Crystal	Space group	Functional	Result	experiment
AuWTi2	Fm-3m, no. 225	DFT (r2SCAN)	computed band gap 0.00 eV	-
AlAgTe2	Pna21, no. 33	DFT (r2SCAN)	volume 30.8 Å³/atom	AlAgTe2 (I-42d): volume = 29.31 Å³/atom (diffraction)
VS	P63/mmc, no. 194	DFT (r2SCAN)	largest atomic moment 2.22 μB; magnetisation 0.00 T	-
RbOH·3H2O	P1, no. 1	PBE0	band gap by PBE0 7.38 eV	-
MnAgO3	R-3, no. 148	DFT (r2SCAN)	volume 11.2 Å³/atom	-
CrMnB4	P-6m2	DFT (PBE)	formation energy -0.30 eV/atom	-
Mn2TmGe2	I4/mmm, no. 139	DFT (r2SCAN)	formation energy -0.55 eV/atom	-
Ba3Cs2GeCl4	I4/mmm, no. 139	HSEsol	formation energy -1.77 eV/atom	-
Rh4Pt2Al7	R-3m	DFT (PBE)	density 8.69 g/cm³; energy above competing phases -1 meV/atom; cohesive energy 5.50 eV/atom; states at Fermi level 0.30 per eV per atom	-
TmCd2	P6/mmm	DFT (r2SCAN)	volume 23.4 Å³/atom	TmCd2 (P-3m1): volume = 23.46 Å³/atom (diffraction)
BPS4	I222	hybrid DFT (HSE06)	volume 28.4 Å³/atom	-
CdI2-type ZrTe2	-	r2SCAN+D4	magnetic moment 0.00 μB/atom	-
NaAsTe2	R-3m, no. 166	DFT (r2SCAN)	magnetic moment 0.00 μB/atom	-
Ag5Fe3In2S10	Pmm2	DFT (r2SCAN)	formation energy -0.46 eV/atom	-
YK3F6	P21/c, no. 14	DFT (PBE)	magnetic moment 0.00 μB/atom	-
AgCdVO4	Cmcm	DFT (r2SCAN)	bulk modulus 109 GPa	-